{"formula": "PtNi", "sg": "R-3m", "xc": "hybrid DFT (HSE06)", "volume per atom [Å3/atom]": 14}
{"formula": "rhombohedral BaTiO3", "sg": "R3m", "xc": "PET-OMAD-S (machine-learned potential)", "incompressibility [GPa]": 115, "measured": "bulk modulus 124 GPa (rhombohedral perovskite, 175 K, high-pressure neutron powder diffraction)"}
{"formula": "Na2ThP2", "sg": "P-3m1", "xc": "DFT (r2SCAN)", "unit cell dimension a [Å]": 4.386, "unit-cell parameter c [Å]": 7.377, "density ρ [g/cm³]": 4.593, "average nearest-neighbor distance [Å]": 2.860}
{"formula": "AuAgSn", "sg": "P4/nmm", "xc": "vdW-DF-C09", "volume per atom [Å3/atom]": 20}
{"formula": "La4Sn3PbO4", "sg": "I4mm", "xc": "BEEF-vdW", "mixing energy relative to LaSnO and LaPbO in the P4/nmm structure [meV atom⁻¹]": 1.999}
{"formula": "wurtzite InAs", "xc": "DFT (LDA)", "lowest optical-branch frequency at the BZ center (negative for an imaginary mode) [cm^-1]": 39.12}
{"formula": "Mn2NiPt9", "sg": "P-3m1", "xc": "PET-OMat-S (machine-learned potential)", "remark": "without LO-TO splitting", "maximum zone-center phonon frequency (no LO-TO splitting) [cm^-1]": 202}
{"formula": "YScIn2N4", "sg": "P4mm", "case": "+1% (001) biaxial strain", "xc": "DFT (LDA)", "calculated energy gap [eV]": 0.5}
{"formula": "In5N4P", "sg": "R3m", "case": "-1.5% strain applied along the [0001] axis", "xc": "hybrid DFT (HSE06)", "electronic density of states near the Fermi level (within about 0.2 eV) [states/eV per atom]": 0.059, "ΔE vs. the undeformed cell [meV atom⁻¹]": 2.280, "longitudinal stress in uniaxial tension (+) or compression (−) [GPa]": -2.803}
{"formula": "ordered Si0.5Sn0.5", "sg": "Cm", "case": "external pressure of 6 GPa", "xc": "DFT (LDA)", "volume per atom [Å3/atom]": 24}
{"formula": "Cs3TeO3F3", "sg": "R3", "xc": "DFT (r2SCAN)", "effective mass of electrons [m_e]": 0.66}
{"formula": "LaMnRuP2", "sg": "I-4m2", "xc": "DFT (LDA)", "electronic density of states near the Fermi level (within about 0.4 eV) [states/eV per atom]": 0.631}
{"formula": "Ta2W2Cu", "sg": "I4/mmm", "xc": "HISS", "lowest optical-branch frequency at the BZ center (negative for an imaginary mode) [cm^-1]": 102.4}
{"formula": "CuAg", "sg": "Fd-3m", "xc": "hybrid DFT (HSE06)", "calculated energy gap [eV]": 0.0}
{"formula": "TiTa3", "sg": "P4/mmm", "xc": "DFT (r2SCAN)", "volume per atom [Å3/atom]": 18}
{"formula": "Pd7Cd", "sg": "Fm-3m", "case": "-1.2% uniaxial strain along [110]", "xc": "MACE-MPA-0 (machine-learned potential)", "remark": "without LO-TO splitting", "maximum zone-center phonon frequency (no LO-TO splitting) [cm^-1]": 206}